1. dolomite-type BaSnB2O6: r2SCAN+rVV10 (remark: without LO-TO splitting) top optical phonon 1244 cm⁻¹
2. InC2N3 (space group P-1): r2SCAN+rVV10 (remark: without LO-TO splitting) top optical phonon 2290 cm⁻¹
3. Tl2O (thallium(I) oxide) (space group R-3m, rhombohedral): r2SCAN+rVV10 (remark: without LO-TO splitting) top optical phonon 412 cm⁻¹
4. CuScC2N4 (space group R-3m, rhombohedral): r2SCAN+D4 (remark: without LO-TO splitting) top optical phonon 2333 cm⁻¹
5. BiLiCl4 (space group P2/c, monoclinic): r2SCAN+rVV10 (remark: without LO-TO splitting) top optical phonon 281 cm⁻¹
6. AlS2CN (space group P-1, triclinic): r2SCAN+rVV10 (remark: without LO-TO splitting) top optical phonon 2189 cm⁻¹
7. NbO2F (niobium dioxyfluoride) (space group P-6m2, hexagonal): PBEsol (remark: without LO-TO splitting) top optical phonon 873 cm⁻¹
8. CaLiSb (space group Pnma, orthorhombic): r2SCAN (remark: without LO-TO splitting) top optical phonon 361 cm⁻¹
9. ilmenite-type MgGeO3 (space group R-3): r2SCAN (remark: without LO-TO splitting) top optical phonon 714 cm⁻¹ [observed: highest zone-centre phonon 719 cm⁻¹ (powder, 293 K, Raman spectroscopy)]
10. HgNa2F4 (space group Pnma, orthorhombic): r2SCAN (remark: without LO-TO splitting) top optical phonon 404 cm⁻¹
11. TiOF2 (titanium oxyfluoride) (space group P3121, trigonal): r2SCAN (remark: without LO-TO splitting) top optical phonon 933 cm⁻¹
12. Rb2Te5 (space group C2/m, monoclinic): r2SCAN+rVV10 (remark: without LO-TO splitting) top optical phonon 168 cm⁻¹
13. RbIO3 (space group R3m): r2SCAN+rVV10 (remark: without LO-TO splitting) top optical phonon 746 cm⁻¹
14. BiTlCs2F6 (space group Fm-3m, cubic): HSE06 (remark: without LO-TO splitting) top optical phonon 451 cm⁻¹
15. Sb3S4Cl (space group P21): r2SCAN+rVV10 (remark: without LO-TO splitting) top optical phonon 341 cm⁻¹
16. Cs3HgBr5 (space group I4/mcm): r2SCAN+rVV10 (remark: without LO-TO splitting) top optical phonon 172 cm⁻¹